## monoclinic AcAsS in P21/m
r2SCAN results
volume per atom: 26.7 Å3/atom

## MgCd2BeS4 in Pmn21
HSE06 results
volume per atom: 21.5 Å3/atom

## tetragonal Ni-Pt compound Ni9Pt in P4/nmm
r2SCAN results
volume per atom: 11.1 Å3/atom

## hexagonal magnesium oxide MgO in P63/mmc
r2SCAN results
volume per atom: 9.4 Å3/atom
experiment: MgO (Fm-3m): volume 9.33 Å³/atom (298 K, diffraction)

## triclinic sodium gallium sulfide Na7Ga9S16 in P1
r2SCAN+rVV10 results
volume per atom: 21.4 Å3/atom

## rhombohedral barium zinc aluminum silicide BaZnAl4Si2 in R3m
r2SCAN results
volume per atom: 22.3 Å3/atom

## orthorhombic YLaGe2O7 in Imma
r2SCAN results
volume per atom: 11.7 Å3/atom

## orthorhombic InHg2Au2Pd9Sb2 in Amm2
r2SCAN results
volume per atom: 17.8 Å3/atom

## tetragonal sodium zirconium nitride NaZr2N3 in I4/mmm
r2SCAN results
volume per atom: 15.3 Å3/atom

## delta-Al3Pd2
r2SCAN results
volume per atom: 15.9 Å3/atom

## orthorhombic TiSm2O5
HSE06 results
volume per atom: 14.2 Å3/atom

## cubic yttrium oxide Y2O3 in Pn-3m
r2SCAN results
volume per atom: 15.1 Å3/atom
experiment: Y2O3 (Ia-3): volume 14.87 Å³/atom (diffraction)